Calculated properties

[DFT (PBE)] Ba2LaTaO6 (space group R-3), +4.5% biaxial strain in the (0001) plane (remark: without LO-TO splitting): highest Γ-point phonon frequency = 699 cm⁻¹
[PET-OMat-S (machine-learned potential)] orthorhombic W2MoO9 (space group Cmmm) (remark: without LO-TO splitting): highest Γ-point phonon frequency = 935 cm⁻¹
[PET-OMat-S (machine-learned potential)] orthorhombic HfSi (space group Cmmm) (remark: doubtful: it relaxed to a cell whose proportions differ from the given one's by over 8%; without LO-TO splitting): highest Γ-point phonon frequency = 328 cm⁻¹
[DFT (PBEsol)] trigonal Mg3Sb2 (space group P-3m1) (remark: without LO-TO splitting): highest Γ-point phonon frequency = 246 cm⁻¹
[PBE+D3(BJ)] trigonal ScInSe3 (space group P3m1) (remark: without LO-TO splitting): highest Γ-point phonon frequency = 328 cm⁻¹
[MACE-MPA-0 (machine-learned potential)] orthorhombic TaWRe (space group Amm2) (remark: without LO-TO splitting): highest Γ-point phonon frequency = 188 cm⁻¹
[PET-OMAD-S (machine-learned potential)] GeS, free-standing 2D crystal, εyy = +2.4%, other strain components zero, y in-plane and ⊥ shortest lattice vector (remark: without LO-TO splitting): highest Γ-point phonon frequency = 336 cm⁻¹
[PET-OMat-S (machine-learned potential)] tetragonal NbMnN (space group I4_1md) (remark: doubtful: it relaxed to a cell whose proportions differ from the given one's by over 8%; without LO-TO splitting): highest Γ-point phonon frequency = 607 cm⁻¹
[MEAM (force field)] L10 FePd (remark: without LO-TO splitting): highest Γ-point phonon frequency = 163 cm⁻¹
[PET-OMat-S (machine-learned potential)] InSb (space group P4/mmm) (remark: without LO-TO splitting): highest Γ-point phonon frequency = 108 cm⁻¹ [lab value: InSb (F-43m): highest zone-centre phonon = 179.5 cm⁻¹ (300 K, THz-TDS and far-FTIR reflectivity)]
[DFT (PBE)] rhombohedral ScAlGa2N4 (space group R3m), (0001)-plane biaxial strain: -0.8% (remark: without LO-TO splitting): highest Γ-point phonon frequency = 700 cm⁻¹
[GFN1-xTB (tight binding)] orthorhombic SnSi2Ge3 (space group Imm2) (remark: without LO-TO splitting): highest Γ-point phonon frequency = 351 cm⁻¹
[GFN1-xTB (tight binding)] monoclinic SnSi5Ge6 (space group C2) (remark: without LO-TO splitting): highest Γ-point phonon frequency = 343 cm⁻¹
[PET-OMat-S (machine-learned potential)] cubic HgZn2In (space group F-43m) (remark: without LO-TO splitting): highest Γ-point phonon frequency = 83 cm⁻¹
[MACE-MPA-0 (machine-learned potential)] marcasite-type RuAs2, under 8 GPa pressure (remark: without LO-TO splitting): highest Γ-point phonon frequency = 288 cm⁻¹
[DFT (PBEsol)] InScN2 (space group P3m1), +2% uniaxial strain along [1-100], other dimensions held (remark: without LO-TO splitting): highest Γ-point phonon frequency = 546 cm⁻¹